GW (G0W0 from PBE) run on h-ScN (space group P6_3/mmc) finished: calculated bandgap = 1.6 eV [measured: ScN (Fm-3m): band gap = 0.9 eV]
LAK run on TeSe3 (space group Cmmm) finished: calculated bandgap = 0.0 eV
PW91 run on SiGe (space group Imm2), uniaxially strained by +0.8% along [100] finished: calculated bandgap = 0.4 eV [measured: Si0.5Ge0.5 (alloy, amorphous): optical gap = 1.45 eV (film, hydrogenated a-Si,Ge:H, about 50 at.% Ge, glow discharge, Tauc plot)]
rev-vdW-DF2 run on NbZrHf2O8 (space group Amm2), biaxially strained by +1% in the (010) plane, cell otherwise fixed finished: calculated bandgap = 0.0 eV
DFT (PBE) run on Li2PdI6 (space group I4/mmm), at 0.5 GPa finished: calculated bandgap = 0.0 eV
r2SCAN meta-GGA run on Si2N2O (space group Cmc2_1), biaxially strained by -3% in the (010) plane, cell otherwise fixed finished: calculated bandgap = 6.3 eV
GW (G0W0 from PBE) run on TiHfO4 (space group I-4m2), +1% equibiaxial strain in (001) finished: calculated bandgap = 3.9 eV [measured: TiHfO4 (orthorhombic, Pbcn): optical gap = 3.42 eV (nanostructure, nanocrystalline sputtered film, allowed indirect transition, optical transmission)]
HSE06@PBE run on BiRbF6 (space group R-3) finished: calculated bandgap = 5.4 eV
DFT-LDA run on CuH4NiO4 (space group P-1) finished: calculated bandgap = 0.0 eV
HSE06@PBE run on NbIrS (space group Pmn2_1) finished: calculated bandgap = 1.0 eV
HSE06@PBE run on buetschliite (CaK2C2O6), biaxially strained by -1.5% in the (0001) plane, cell otherwise fixed finished: calculated bandgap = 6.3 eV
DFT-LDA run on GaAl3N4 (space group Pm-3m), under 6 GPa pressure finished: calculated bandgap = 1.7 eV [measured: Al0.75Ga0.25N (alloy, wurtzite, P63mc): band gap = 5.25 eV (film, 300 K, deep-UV photoluminescence)]
DFT (PBEsol) run on InBiSe2Te, 2D slab, isotropic in-plane strain of +0.5% finished: calculated bandgap = 0.9 eV
LDA (VWN) run on HfNbSe4 (space group P2/m) finished: calculated bandgap = 0.0 eV
HSEsol run on GeSn4S2Te3 (space group I4mm) finished: calculated bandgap = 0.2 eV
DFT (PBEsol) run on AlGa2InO6 (space group Cm) finished: calculated bandgap = 2.3 eV
HSEsol run on spinel Sn3N4 finished: calculated bandgap = 1.6 eV [measured: band gap = 1.55 eV (γ, spinel)]
r2SCAN meta-GGA run on wurtzite InAs (space group P63mc) finished: calculated bandgap = 0.2 eV [measured: InAs (wurtzite, P63mc): band gap = 0.48 eV (nanostructure, 10 K, polarized photocurrent spectroscopy)]
DFT (PBE) run on Hf5PbBa4O15 (space group P4/mmm) finished: calculated bandgap = 3.4 eV
r2SCAN+rVV10 run on RuZrGe2Si2 (space group C2) finished: calculated bandgap = 0.0 eV
HSE06@PBE run on InCl3, 2D slab finished: calculated bandgap = 5.3 eV
LAK run on InAlN2 (space group Cmmm) finished: calculated bandgap = 2.5 eV [measured: Al0.5In0.5N (alloy, wurtzite, P63mc): optical gap = 2.56 eV (film, sputtered on sapphire, degenerate n-type 10^20-10^21 cm-3, Burstein-Moss shifted)]
DFT (PBEsol) run on MoLiN2 (space group R3m) finished: calculated bandgap = 0.0 eV
HSE06@PBE run on CdRbF3 (space group Pm-3m), -0.75% equibiaxial strain in (110) finished: calculated bandgap = 5.1 eV